First-principles data

When BF4Rb in I41/amd, tetragonal is calculated with r²SCAN, the mass density is 3.22 g/cc, the decomposition energy ΔEd (compound minus competing phases) is -288 meV per atom and the E_coh is 4.96 eV atom⁻¹.
We ran r2SCAN+rVV10 on Li6Sb3Y in R-3m, rhombohedral and found that its formation energy per atom is -0.87 eV atom⁻¹.
When RbInH in R-3m is calculated with r²SCAN, the mass density is 3.88 g/cc, the decomposition energy ΔEd (compound minus competing phases) is -13 meV per atom, the E_coh is 2.09 eV atom⁻¹ and the total DOS at the Fermi energy is 0.02 per eV per atom.
We ran r2SCAN+D4 on As2O3 in F-43m, cubic and found that its formation energy per atom is -0.76 eV atom⁻¹. Experiment gives As2O3 (phase not stated) a formation enthalpy of -655.2 kJ/mol (298 K).
When Ge3La2Sr3 in P63/mcm, hexagonal is calculated with r²SCAN, the net spin moment is 0.00 μB per atom.
When Nb5C4S in R3m is calculated with PBE, the decomposition energy ΔEd (compound minus competing phases) is 57 meV per atom, the E_coh is 7.57 eV atom⁻¹ and the total DOS at the Fermi energy is 0.30 per eV per atom.
We ran r2SCAN+U on CoCrLu2O6 in P21/c, monoclinic and found that its formation energy per atom is -2.89 eV atom⁻¹.
When B4Ir4ScY in F222, orthorhombic is calculated with r²SCAN, the net spin moment is 0.00 μB per atom.
We ran r²SCAN on ZrH in Pm-3 and found that its atomic volume is 12.5 Å3/atom. When ZrH (P42/mmc) is measured, the volume is 13.01 Å³/atom (diffraction).
When CsLu6S11Sb in Pm, monoclinic is calculated with r2SCAN+rVV10, the net spin moment is 0.00 μB per atom.
We ran r2SCANh on Cl2Li4S in I-42m, tetragonal and found that its net spin moment is 0.00 μB per atom.
We ran r²SCAN on NaO6Pt3 in Cmmm, orthorhombic and found that its largest atomic magnetic moment is 0.19 μ_B, its saturation magnetization is 0.06 T and its magnitude of the spin polarization at the Fermi level is 51 %.
When CrWCl6 in P2/m is calculated with r2SCAN+U, the net spin moment is 0.00 μB per atom.
We ran r²SCAN on LiMnNi2 in Fm-3m, cubic and found that its mass density is 6.52 g/cc, its decomposition energy ΔEd (compound minus competing phases) is 91 meV per atom, its E_coh is 3.61 eV atom⁻¹ and its total DOS at the Fermi energy is 0.41 per eV per atom.
We ran r²SCAN on NaO4Re in I41/amd, tetragonal and found that its net spin moment is 0.00 μB per atom.
We ran r²SCAN on Au2CsRb in Fm-3m, cubic and found that its formation energy per atom is -0.32 eV atom⁻¹.
We ran r2SCAN+rVV10 on FO2Ta in Pnma, orthorhombic and found that its net spin moment is 0.00 μB per atom.
We ran rev-vdW-DF2 on ErLiS2 in P63mc, hexagonal and found that its atomic volume is 19.7 Å3/atom.
When In2ScSn2 in Cmmm, orthorhombic is calculated with r²SCAN, the net spin moment is 0.00 μB per atom.
When Ba2Nb3O10Rb in Cmcm, orthorhombic is calculated with HSE06, the calculated energy band gap is 2.76 eV.
We ran HSE06 on Ba2LiN4Re in P21/m, monoclinic and found that its calculated energy band gap is 2.83 eV.
When AuLaSn in F-43m, cubic (spin polarisation off) is calculated with PBE, the mass density is 8.81 g/cc and the E_coh is 4.35 eV atom⁻¹.
We ran r2SCAN+U+rVV10 on BrCl2Fe in C2/m, monoclinic and found that its mass density is 3.49 g/cc and its decomposition energy ΔEd (compound minus competing phases) is -1 meV per atom.
When OsSbTe in P21/c, monoclinic is calculated with HSE06, the calculated smallest direct gap is 1.77 eV.